First-principles data

Q: What does HSE06 give for Ti2TaCN2 [Imm2]?
A: The calculated electronic band gap is 0.0 eV.

Q: What does vdW-DF-C09 give for trigonal Sr3YAl8 [P3m1] (remark: doubtful: it includes the strain energy of another functional's geometry)?
A: The formation enthalpy is -0.4 eV per atom.

Task: estimate the PBEsol result for rhombohedral Pb2GeSi7 [R3m].
Answer: average DOS within approximately ±0.2 eV of the Fermi level 0.133 states/eV per atom, modulus of rigidity (Hill average) 35.73 GPa, VRH-averaged elastic modulus E 90.82 GPa, elastic stiffness c11 113.6 GPa, elastic stiffness c12 46.86 GPa and elastic stiffness c13 34.50 GPa

Task: estimate the SevenNet-l3i5 (machine-learned potential) result for rhombohedral AuSbF6 [R-3].
Answer: volume per atom 17 Å^3/atom

Q: What does PBEsol give for tetragonal Al4NAs2P [I-4]?
A: The modulus of rigidity (Hill average) is 50.28 GPa, the VRH-averaged elastic modulus E is 128.7 GPa, the elastic stiffness c11 is 143.3 GPa, the elastic stiffness c12 is 74.59 GPa and the elastic stiffness c13 is 76.24 GPa.

Q: What does r²SCAN give for CsAgCdTe2 [I-4m2]?
A: The conduction-band effective mass is 0.20 m_0.

Q: What does PBEsol give for trigonal TiWSe2Te2 [P3m1] (remark: doubtful: it includes the strain energy of another functional's geometry)?
A: The formation enthalpy is -0.5 eV per atom.

As measured, LaVO4 (P21/c) at ambient pressure has a highest zone-centre phonon of 882 cm⁻¹ (single crystal, polarized Raman).
Q: What does r²SCAN give for tetragonal LaVO4 [I41/amd] (at 1.5 GPa) (remark: without LO-TO splitting)?
A: The highest optical phonon frequency at Γ is 893 1/cm.